Q: What does DFT (PBEsol) give for MgO (+1.6% uniaxial deformation along [001])?
A: The calculated band gap is 4.54 eV.
Experiment gives unstrained MgO (cubic, Fm-3m) a band gap of 7.5 eV.

Task: estimate the DFT (PBEsol) result for Si2N2O (Cmc21).
Answer: hole mass (harmonic mean over directions) 2.344 m_e, shear modulus (Hill average) 92.76 GPa, Young's modulus (Hill average) 223.3 GPa, Poisson's ratio (Hill average) 0.204 and longitudinal speed of sound in a polycrystal 9.482 km/s
When it is measured, the shear modulus is 100 GPa (ceramic, 99.6% dense), the Young's modulus is 216.5 GPa (polycrystal, 100% dense, ultrasonic pulse-echo overlap and resonance) and the Poisson's ratio is 0.2 (polycrystal, 100% dense, ultrasonic pulse-echo overlap and resonance).

Q: What does DFT (PBEsol) give for Cu3ScGa2O6 (C2/m)?
A: The formation energy is -1.72 eV/atom.

Task: estimate the optB88-vdW result for B3 ZnO.
Answer: calculated band gap 0.91 eV
Measurements on it find a band gap of 3.27 eV (zinc blende).

Task: estimate the DFT (PBEsol) result for AlB2N2P (P3m1) (-1.5% biaxial strain parallel to (0001)).
Answer: lowest optical phonon at the zone centre (negative if imaginary) 163.8 cm⁻¹

Task: estimate the DFT (r2SCAN) result for L12 Ni3Ge (Pm-3m) (under 4 GPa pressure).
Answer: volume 10.8 Å³/atom

Q: What does DFT (PBE) give for CsCl-type PdCu (+1.2% biaxial strain parallel to (001)) (remark: doubtful)?
A: The density of states within about 0.2 eV of the Fermi level is 0.684 states/eV per atom.

Task: estimate the DFT (PBE) result for BaSrCd4As4 (C2/m).
Answer: transverse speed of sound in a polycrystal 2.115 km/s and elastic Debye temperature 232.2 K